Computed values

compound & symmetry & case & theory & remark & result & lab value \\
\hline
α-cristobalite SiO2 & P41212 & (100) surface, 7.4 Å film & MS2 & - & calculated bandgap energy 6.1 eV & bulk SiO2 (phase not stated): band gap 9.0 eV (300 K) \\
B2 ScAl & Pm-3m & Ti substituting for Sc, 1 in 16 & PET-MAD-S 1.6 (machine-learned potential) & - & ΔE$_{sub}$ 0.6 eV & - \\
Zr$_{2}$CN & R$\bar{3}$m & Cl substitutional on C, substitution level 1/8 & r2SCAN+SOC & doubtful: it includes the strain energy of another functional's geometry & ΔE$_{sub}$ 1.2 eV & - \\
stannite-type Cu$_{2}$ZnSnSe$_{4}$ & - & - & PBE & - & lattice parameter a 5.769 Å; length of lattice vector c 11.54 Å & a = 5.688, c = 11.338 Å (diffraction) \\
Ca$_{2}$Mg$_{4}$As$_{3}$N & Cm & - & PBE & - & longitudinal sound speed in the polycrystalline material 5.237 km s⁻¹; S-wave velocity of the polycrystalline material 3.071 km s⁻¹; elastic-constant Debye temperature T$_{D}$ 364.8 K & - \\
(110)-oriented alpha-Al surface & - & slab thickness = 14.2 Å & r2SCAN & - & calculated bandgap energy 0.0 eV & bulk Al (Fm-3m): band gap 0 eV (a metal, no gap) \\
AlMo$_{3}$C$_{2}$N$_{2}$ & P$\bar{3}$m1 & O substitutional on N, dopant: O, 25% & LAK & - & density of electronic states g(E) within roughly 0.4 eV on either side of the Fermi level 0.243 states/eV per atom & - \\
(010)-oriented Ti$_{2}$HfCN$_{2}$ surface & Imm2 & slab thickness = 6.5 Å & LDA & - & density of electronic states g(E) within roughly 0.2 eV on either side of the Fermi level 0.363 states/eV per atom & - \\